- Al4 Mn3 Ni1 in #69: DFT (r2SCAN) total magnetic moment per atom 1.2 μ_B/atom
- Ge3 Se5 Sn3 Te1 in #99, (001) in-plane biaxial strain of +0.8%: PET-OMat-S (machine-learned potential) average volume per atom 27 A^3/atom
- Al3 Co1 Cu2 in #123: optB88-vdW total magnetic moment per atom 0.1 μ_B/atom
- ordered Hf0.5Zr0.5IrCoCd in #115: MACE-MPA-0 (machine-learned potential) B_0 162 GPa
- CaInI3 in P21/m: vdW-DF3-opt1 formation energy -1.5 eV/atom
- C1 Cl2 N2 Sr2 in #164: optB86b-vdW calculated E_g^dir 3.428 eV
- Ba3 Fe1 O8 Ru1 in #160: DFT (r2SCAN) total magnetic moment per atom 0.4 μ_B/atom
- CrPt2Al4 in R-3m: PBEsol+SOC DOS within ~0.4 eV of E_F 0.230 states/eV per atom, largest atomic spin magnetic moment 2.816 Bohr magnetons, maximum on-site orbital magnetic moment (absolute value) 0.035 Bohr magnetons
- Pb4 Se2 Sn1 Te3 in #160: HSEsol calculated band-gap energy 0.7 eV
- As2 Ni8 P1 in #12: DFT (PBEsol) average volume per atom 11 A^3/atom
- Sr2TaNO3 in Immm, at 6 GPa: M11 calculated E_g^dir 7.034 eV
- θ-tantalum mononitride in #187, (10-10) in-plane biaxial strain of -1.2%: DFT (PBEsol) average volume per atom 10 A^3/atom [measured: unstrained TaN (P-6m2): volume 10.78 Å³/atom (diffraction)]
- Ge2 Hf2 Ni1 Pt1 in #160: DFT (PBEsol) Debye characteristic temperature from elastic data 320.3 K
- Cr4 Ta1 W4 in #139: DFT (PBEsol) (remark: without LO-TO splitting) top zone-centre optical mode 328 cm⁻¹
- N1 O1 V4 in #109: hybrid DFT (HSE06) DOS within ~0.4 eV of E_F 0.483 states/eV per atom
- ordered Ba0.5Sr0.5HgSb in #164: DFT (PBEsol) DOS within ~0.2 eV of E_F 0.354 states/eV per atom
- Ni7 Ru1 Si8 in #8: PET-OMat-S (machine-learned potential) (remark: without LO-TO splitting) top zone-centre optical mode 434 cm⁻¹
- Li1 Ru1 Si1 Ta1 in #216: DFT (r2SCAN) hole effective mass (harmonic mean over directions) 0.603 m_e, G_H 98.76 GPa, Young's modulus E in the Hill approximation 254.2 GPa, elastic tensor component C11 278.5 GPa, elastic tensor component C12 159.4 GPa
- Ti4RuZn in P4/mmm: MACE-MPA-0 (machine-learned potential) lowest zone-center optical phonon frequency (negative if imaginary) 103.3 cm⁻¹
- Co4 Mo1 Rh1 Ru1 Ta1 in #38, under uniaxial strain of -1.5% in the [100] direction: hybrid DFT (HSE06) average volume per atom 12 A^3/atom
- ordered CaTe0.75S0.25 in #221: SCAN average volume per atom 30 A^3/atom
- YHfGe in P4/nmm: MACE-MPA-0 (machine-learned potential) lowest zone-center optical phonon frequency (negative if imaginary) 71.37 cm⁻¹
- Ag1 O7 S2 Ta1 in #63: r²SCAN+D3(BJ) calculated band-gap energy 2.5 eV
- As2 B1 Ga1 Si4 in #82: WC (remark: doubtful: it includes the strain energy of another functional's geometry) formation energy 0.0 eV/atom